Computed values

| Compound | Space group | Case | Functional | Volume per atom [Å^3/atom] | lab value |
|---|---|---|---|---|---|
| Hf₄GaC₃ | P3m1, #156 | - | r2SCAN | 14 | - |
| K₃SbTe₃ | P2₁3, #198 | - | HSEsol | 39 | volume = 40.09 Å³/atom (diffraction) |
| LiCo2Sn | Fm-3m | - | r2SCAN | 14 | - |
| LuCu₃ | Cmcm, #63 | spin polarization neglected | PBE | 16 | - |
| KCuZnAs₄ | I-4m2, #119 | - | r2SCAN | 24 | - |
| BeCO₃ (beryllium carbonate) | R-3c, #167 | - | HSE06 | 7 | - |
| Cs4CoO2I | Cmmm | - | r2SCAN | 43 | - |
| Rb₉Rh₂O₉ | C2/m, #12 | - | r2SCAN | 21 | - |
| CoPt₄SnSe₁₂ | C2/m, #12 | spin polarization neglected | r²SCAN+rVV10 | 21 | - |
| Ta₂MnCo₅B₂ | P4/mbm, #127 | - | PBE | 11 | - |
| NaZnP | P-6m2, #187 | - | HSE06 | 21 | - |
| Ni₃Si₂Te₄ | R-3m, #166 | - | r²SCAN+rVV10 | 20 | - |
| KFeF4 | Cmcm | - | r2SCAN | 15 | KFeF4 (Pmn21): volume = 15.11 Å³/atom (diffraction) |
| BaPb₂Cl₆ | P-62c, #190 | - | r²SCAN+rVV10 | 26 | - |
| ThGeI₆ | P-31c, #163 | - | r²SCAN+rVV10 | 41 | - |
| Ruddlesden-Popper Sr₃Mn₂O₇ | - | - | r²SCAN+rVV10 | 12 | - |